compound, space group, case, expt., functional, volume [Å³/atom]
1T-HfS2, -, uniaxially strained by -3% along [11-20], -, rev-vdW-DF2, 21.5
SrGaN, "P4/nmm, #129", uniaxially strained by -3% along [100], -, MACE-MPA-0 (machine-learned potential), 19.0
YAuF6, "R-3, #148", -, -, HSE06, 18.8
Na2PbGeSe4, "Cm, #8", -, -, PBEsol, 24.4
Ga2Al2AsSb3, Cm, -, -, LDA, 26.6
K3Ag3AsP, "R3m, #160", -, -, LDA, 24.8
ZrTi2Se6, "R-3, #148", +4.5% equibiaxial strain in (0001), -, optB88-vdW, 25.2
rock salt GaN, -, -, GaN (P63mc): volume = 11.52 Å³/atom (diffraction), GFN1-xTB (tight binding), 11.0